First-principles data

We ran SG4 on cubic barium zirconate (#221) (shear strain of +4.5% between the [110] and [001] directions) (remark: without LO-TO splitting) and found that its highest optical phonon frequency at Γ is 517 cm⁻¹. In the lab, unstrained BaZrO3 (cubic perovskite, Pm-3m) shows a highest zone-centre phonon of 520 cm⁻¹ (ceramic, IR spectroscopy).

We ran HSE06 hybrid DFT on Na3H2F (#71) (pressurized to 1.5 GPa) (remark: without LO-TO splitting) and found that its highest optical phonon frequency at Γ is 891 cm⁻¹.

We ran HSE03 on PdIn (#194) (using the InCu cell parameters) (remark: without LO-TO splitting) and found that its highest optical phonon frequency at Γ is 347 cm⁻¹.

When CaSr3Se8 (#3) (+1.6% [001] uniaxial strain) is calculated with r2SCAN meta-GGA (remark: without LO-TO splitting), the highest optical phonon frequency at Γ is 249 cm⁻¹.

When Sn7Pd5 (#107) is calculated with r2SCAN meta-GGA (remark: without LO-TO splitting), the highest optical phonon frequency at Γ is 199 cm⁻¹.

We ran HSEsol on silicon carbide (SiC) (#156) (remark: without LO-TO splitting) and found that its highest optical phonon frequency at Γ is 966 cm⁻¹. In experiments on SiC (3C (zinc blende), F-43m), the highest zone-centre phonon is 797.5 cm⁻¹ (292 K, FTIR reflectance).

When AlCu2Co (#47) is calculated with SevenNet-l3i5 (machine-learned potential) (remark: without LO-TO splitting), the highest optical phonon frequency at Γ is 331 cm⁻¹.

When Sn2MgBeAs4 (#121) is calculated with GGA-PBEsol (remark: without LO-TO splitting), the highest optical phonon frequency at Γ is 506 cm⁻¹.

When Ni2RuW (#119) is calculated with GGA-PBEsol (remark: without LO-TO splitting), the highest optical phonon frequency at Γ is 244 cm⁻¹.

We ran GGA-PBEsol on SnGeSi6 (#25) (shear strain of +3% between the [010] and [001] directions) (remark: without LO-TO splitting) and found that its highest optical phonon frequency at Γ is 480 cm⁻¹.

When TiZnCuAgSe4 (#82) is calculated with GGA-PBEsol (remark: without LO-TO splitting), the highest optical phonon frequency at Γ is 313 cm⁻¹.

We ran r2SCAN meta-GGA on TaNbAl6 (P4/mmm) (on the lattice of TaNbW6) (remark: without LO-TO splitting) and found that its highest optical phonon frequency at Γ is 290 cm⁻¹.

When AuAgBa2Sb2 (#7) (+0.5% [100] uniaxial strain) is calculated with r2SCAN meta-GGA (remark: without LO-TO splitting), the highest optical phonon frequency at Γ is 157 cm⁻¹.

When La2Ag2O5 (C2/m) (at 8 GPa) is calculated with GGA-PBEsol (remark: without LO-TO splitting), the highest optical phonon frequency at Γ is 574 cm⁻¹.

We ran r2SCAN meta-GGA on KIrTe2 (P-3m1) (remark: without LO-TO splitting) and found that its highest optical phonon frequency at Γ is 179 cm⁻¹.

We ran HSE12s on Hf2CrAuC (P4/mmm) (at 4 GPa) (remark: without LO-TO splitting) and found that its highest optical phonon frequency at Γ is 795 cm⁻¹.

We ran MACE-MPA-0 (machine-learned potential) on Hg6SSe2Te3 (#6) (remark: without LO-TO splitting) and found that its highest optical phonon frequency at Γ is 211 cm⁻¹.

We ran HSE06 hybrid DFT on W3Ta (#71) ((001)-plane biaxial strain: +2%) (remark: without LO-TO splitting) and found that its highest optical phonon frequency at Γ is 213 cm⁻¹.

When AgSb3O6 (P2/m) is calculated with GGA-PBEsol (remark: without LO-TO splitting), the highest optical phonon frequency at Γ is 625 cm⁻¹.

When MnCrTa2 (#123) is calculated with r2SCAN meta-GGA (remark: without LO-TO splitting), the highest optical phonon frequency at Γ is 312 cm⁻¹.

We ran PET-OMat-S+D3(BJ) (machine-learned potential) on K3CsH4 (#139) (remark: without LO-TO splitting) and found that its highest optical phonon frequency at Γ is 705 cm⁻¹.

When LaSc4 (I4/mmm) is calculated with GGA-PBEsol (remark: without LO-TO splitting), the highest optical phonon frequency at Γ is 205 cm⁻¹.

We ran HSE06 hybrid DFT on CoYLa (#71) (+1.6% [100] uniaxial strain) (remark: without LO-TO splitting) and found that its highest optical phonon frequency at Γ is 181 cm⁻¹.

We ran r2SCAN meta-GGA on SnCs2Cl5I (#107) (remark: without LO-TO splitting) and found that its highest optical phonon frequency at Γ is 295 cm⁻¹.

We ran r2SCAN meta-GGA on RbCaSbI6 (P312) (-0.75% biaxial strain in the (0001) plane) (remark: without LO-TO splitting) and found that its highest optical phonon frequency at Γ is 188 cm⁻¹.

When Au3CsTe2 (#164) is calculated with r2SCAN meta-GGA (remark: doubtful: it relaxed to a cell whose proportions differ from the given one's by over 8%; without LO-TO splitting), the highest optical phonon frequency at Γ is 196 cm⁻¹.

When ZnO (P3m1) is calculated with GGA-PBEsol (remark: without LO-TO splitting), the highest optical phonon frequency at Γ is 540 cm⁻¹. In experiments on ZnO (P63mc), the highest zone-centre phonon is 552 cm⁻¹ (the silent B1 mode, at 10 K, by inelastic neutron scattering, on a single crystal).

When ZnRh2Sr (#166) is calculated with HSE06 hybrid DFT (remark: without LO-TO splitting), the highest optical phonon frequency at Γ is 234 cm⁻¹.

When Zr2NaSbTe2 (#166) is calculated with HSE06 hybrid DFT (remark: without LO-TO splitting), the highest optical phonon frequency at Γ is 219 cm⁻¹.

We ran PET-MAD-S 1.6 (machine-learned potential) on Ga3Zn2Ca (#191) (remark: without LO-TO splitting) and found that its highest optical phonon frequency at Γ is 225 cm⁻¹.

We ran PET-MAD-S 1.6 (machine-learned potential) on SnCdRb2Br6 (#146) (remark: without LO-TO splitting) and found that its highest optical phonon frequency at Γ is 165 cm⁻¹.

When stannite Cu2ZnGeS4 (I-42m) is calculated with MACE-MPA-0 (machine-learned potential) (remark: without LO-TO splitting), the highest optical phonon frequency at Γ is 333 cm⁻¹.